{"compound": "α-Hf", "measured": "Debye temperature = 252 K (compiled low-temperature limit)", "method": "DFT-HSE06", "Debye temperature [K]": 274}
{"compound": "CsTi3Bi5", "space_group": "P6/mmm", "method": "PBE0", "volume [Å³/atom]": 31.5}
{"compound": "BaMn2Sb2", "space_group": "I4/mmm", "method": "vdW-DF2", "energy of formation [eV/atom]": -0.43}
{"compound": "Mg2GeSe4", "space_group": "Pnma", "method": "vdW-DF2", "volume [Å³/atom]": 26.2}
{"compound": "CdI2-type TiCl2", "space_group": "P-3m1", "method": "rVV10", "remark": "in its own antiferromagnetic order", "net moment [μB/atom]": 0.00}
{"compound": "hcp Re", "measured": "C33 = 683 GPa (single crystal), C44 = 162.5 GPa (single crystal, 300 K), C66 = 171.4 GPa (hexagonal, single crystal, 298 K)", "method": "vdW-DF3-opt2", "elastic constant C33 [GPa]": 690, "elastic constant C44 [GPa]": 161, "elastic constant C66 [GPa]": 178}
{"compound": "K2CuIn3Se6", "space_group": "C2/c", "measured": "volume = 28.88 Å³/atom (293 K, diffraction)", "method": "MS2", "volume [Å³/atom]": 29.4}
{"compound": "GdPd3", "space_group": "Pm-3m", "measured": "a = 4.092 Å (cubic AuCu3 type, 300 K, powder X-ray diffraction)", "method": "DFT-r2SCAN", "lattice constant a [Å]": 4.116}
{"compound": "CeTe3", "space_group": "Cmcm", "method": "BLYP", "remark": "it relaxed far from the starting structure", "spin moment of Ce [μB]": 0.78}
{"compound": "filled skutterudite CeRu4Sb12", "measured": "a = 9.266 Å (filled skutterudite)", "method": "DFT-PBE", "lattice constant a [Å]": 9.374}
{"compound": "A15 Cr3Ga", "space_group": "Pm-3n", "measured": "volume = 12.58 Å³/atom (diffraction)", "method": "PET-OMat (a learned potential that was trained on PBE), at its own relaxed structure and not DFT's", "volume [Å³/atom]": 12.1}
{"compound": "α-KYbW2O8", "method": "rVV10", "lattice constant a [Å]": 10.788, "lattice constant b [Å]": 10.376, "lattice constant c [Å]": 7.568, "cell angle β [degrees]": 130.90}
{"compound": "K4Nb6O17", "space_group": "Pna2_1", "method": "DFT-r2SCAN", "remark": "the highest polar mode's", "TO phonon at Γ [cm⁻¹]": 918}
{"compound": "MgCu2-type ScNi2", "method": "r2SCAN+rVV10", "net moment [μB/atom]": 0.00}
{"compound": "perovskite TbMnO3", "measured": "smallest direct gap = 1.7 eV (single crystal, 295 K, ellipsometry)", "method": "B3LYP", "remark": "4f levels left out", "calculated least direct gap [eV]": 3.33}
{"compound": "NdFeO3 perovskite", "measured": "formation enthalpy = -1360 kJ/mol (compiled experimental thermochemistry)", "method": "DFT-PBE", "energy of formation [eV/atom]": -2.34}
{"compound": "Ba3Dy2P4S16", "space_group": "Pbcn", "measured": "a = 19.112, b = 10.265, c = 12.602 Å (293 K, diffraction, on the paper's own axes)", "method": "DFT-PBE", "lattice constant a [Å]": 19.409, "lattice constant b [Å]": 10.429, "lattice constant c [Å]": 12.784}
{"compound": "GaNb4S8", "space_group": "F-43m", "method": "vdW-DF3-opt2", "net moment [μB/atom]": 0.00}
{"compound": "β-RuP4", "space_group": "P-1", "measured": "a = 4.713 Å (diffraction, on the paper's own axes)", "method": "RPBE", "lattice constant a [Å]": 4.770, "lattice constant b [Å]": 7.241, "lattice constant c [Å]": 7.618, "cell angle α [degrees]": 111.19, "cell angle β [degrees]": 90.37, "cell angle γ [degrees]": 100.43}
{"compound": "In6S7", "space_group": "P2_1/m", "system": "with r2SCAN cell and atomic positions", "measured": "band gap = 0.64 eV (single crystal, electrical conductivity and Hall coefficient against temperature)", "method": "r2SCAN0", "calculated band gap [eV]": 1.57}
{"compound": "Ag2VI3O11", "space_group": "Pbca", "system": "at the r2SCAN+rVV10 geometry", "method": "r2SCAN0", "calculated band gap [eV]": 2.97}
{"compound": "WCl4", "space_group": "C2/m", "method": "DFT (LDA)", "volume [Å³/atom]": 21.4}
{"compound": "Rb2Cu2TiS4", "space_group": "P42/mcm", "system": "on the r2SCAN structure", "method": "PBE0", "calculated least direct gap [eV]": 3.73}
{"compound": "rock-salt MnO", "measured": "highest zone-centre phonon = 292 cm⁻¹ (antiferromagnetic, rhombohedrally distorted rocksalt, single crystal, 5 K, far-infrared reflectivity)", "method": "r2SCAN+U", "remark": "without LO-TO splitting", "top optical phonon [cm-1]": 256}
{"compound": "spinel LiTi2O4", "space_group": "Fd-3m", "measured": "Debye temperature = 685 K (spinel, 10 K, calorimetric, specific heat T^3 term)", "method": "revPBE", "longitudinal speed of sound [km/s]": 7.71, "transverse speed of sound [km/s]": 4.31, "Debye temperature [K]": 639}
{"compound": "Na2Te", "space_group": "Fm-3m", "measured": "a = 7.3 Å (diffraction)", "method": "PBE0", "lattice constant a [Å]": 7.279}
{"compound": "NaH3Se2O6", "space_group": "P2_1/c", "system": "with r2SCAN cell and atomic positions", "measured": "optical gap = 4.95 eV (α, single crystal, 293 K, optical absorption edge)", "method": "B3LYP", "calculated least direct gap [eV]": 6.30}
{"compound": "alpha-Al2O3", "space_group": "R-3c", "measured": "band gap = 9.0 eV (α (corundum), approximate value)", "method": "AM05", "calculated band gap [eV]": 6.12}
{"compound": "cubic CaTiO3", "measured": "CaTiO3 (Pnma): formation enthalpy = -1658.5 kJ/mol (298 K)", "method": "r2SCAN+D3", "energy of formation [eV/atom]": -3.43}
{"compound": "cubic CsPbCl3", "space_group": "Pm-3m", "measured": "bulk modulus = 20.5 GPa (cubic perovskite, 323 K, adiabatic, from single-crystal constants, pulse ultrasonic elastic constants)", "method": "HSE06+D3", "bulk modulus [GPa]": 25}
{"compound": "Ta3N5", "space_group": "Cmcm", "measured": "formation enthalpy = -849.8 kJ/mol (powder, high-temperature oxide melt drop solution calorimetry)", "method": "HSE06, corrected for spin-orbit coupling", "energy of formation [eV/atom]": -1.14}
{"compound": "CeB4", "space_group": "P4/mbm", "measured": "a = 7.203, c = 4.101 Å (diffraction)", "method": "r2SCAN0", "lattice constant a [Å]": 7.245, "lattice constant c [Å]": 4.135}